DFT results

Within DFT-LDA, LiRhIn2 (Fm-3m) is found to have a volume of 16 Å³ per atom.
Cd2STe (P-4m2) (-0.75% biaxial strain in the (001) plane) was studied in GGA-PBEsol, where its volume equals 29 Å³ per atom.
As measured, unstrained La (Fm-3m) has a volume of 37.30 Å³/atom (diffraction). Within r²SCAN, fcc La (Fm-3m) (-1% biaxial strain in the (001) plane) is found to have a volume of 36 Å³ per atom.
MgZnTe2 (P-4m2) (-4.5% biaxial strain in the (001) plane) was studied in GGA-PBEsol, where its volume equals 29 Å³ per atom.
Experiment gives BN (F-43m) a volume of 5.91 Å³/atom (diffraction). c-BN was studied in GGA-PBE, where its volume equals 6 Å³ per atom.
When unstrained SrCN2 (R-3m) is measured, the volume is 17.12 Å³/atom (293 K, diffraction). β-SrCN2 (-0.8% biaxial strain in the (0001) plane) was studied in GGA-PBEsol, where its volume equals 17 Å³ per atom.
Experiment gives Rh (Fm-3m) a volume of 13.75 Å³/atom (diffraction). Rh was studied in rev-vdW-DF2, where its volume equals 14 Å³ per atom.
Within GGA-PBE, antifluorite Rb2Te (Fm-3m) is found to have a volume of 54 Å³ per atom.
Within MACE-MPA-0 (machine-learned potential), Pd2LaGe2 (I4/mmm, #139) is found to have a volume of 20 Å³ per atom.
In the lab, CaTe (Fm-3m) at ambient pressure shows a volume of 31.93 Å³/atom (diffraction). Within r²SCAN, rock-salt CaTe (Fm-3m, #225) (at 1.5 GPa) is found to have a volume of 31 Å³ per atom.
Experimentally, C (P63/mmc) at ambient pressure has a volume of 8.82 Å³/atom (diffraction). Within GFN1-xTB (tight binding), graphite (C) (P63/mmc) (at 2 GPa) is found to have a volume of 8 Å³ per atom.
Sr2NH (R-3m, #166) (+2.4% uniaxial strain along [11-20]) was studied in GGA-PBEsol, where its volume equals 19 Å³ per atom.
Mo3Ta (Cmmm, #65) was studied in PET-MAD-S 1.6 (machine-learned potential), where its volume equals 16 Å³ per atom.
In the lab, unstrained LaP (Fm-3m) shows a volume of 27.34 Å³/atom (diffraction). B1 LaP (-1.5% uniaxial strain along [001]) was studied in GGA-PBEsol, where its volume equals 26 Å³ per atom.
When unstrained ZnTe (F-43m) is measured, the volume is 28.08 Å³/atom (diffraction). ZnTe (+1.6% biaxial strain in the (001) plane) was studied in SevenNet-l3i5 (machine-learned potential), where its volume equals 30 Å³ per atom.
Within r²SCAN, PbBe2P2 (P-3m1) is found to have a volume of 17 Å³ per atom.
Within DFT-LDA, NaLi2As (Fm-3m) is found to have a volume of 16 Å³ per atom.
Within PET-OMat-S (machine-learned potential), CuRu2Ti (P4/mmm, #123) is found to have a volume of 14 Å³ per atom.
When ZnS (P63mc) is measured, the volume is 19.81 Å³/atom (diffraction). wurtzite ZnS (P6_3mc, #186) was studied in GGA-PBEsol, where its volume equals 19 Å³ per atom.
Within rigid-ion Morse (force field), Zn2MgO3 (P3m1, #156) (+1% uniaxial strain along [0001]) is found to have a volume of 12 Å³ per atom.
In2GaAs2Sb (I-4m2) was studied in GGA-PBEsol, where its volume equals 28 Å³ per atom.
Within DFT-LDA, zinc-blende Si0.5Ge0.5 (at 2 GPa) is found to have a volume of 20 Å³ per atom.
Within DFT-LDA, NaNSiO (R3m, #160) is found to have a volume of 15 Å³ per atom.
Within LDA+SOC, rock-salt MgSe is found to have a volume of 20 Å³ per atom.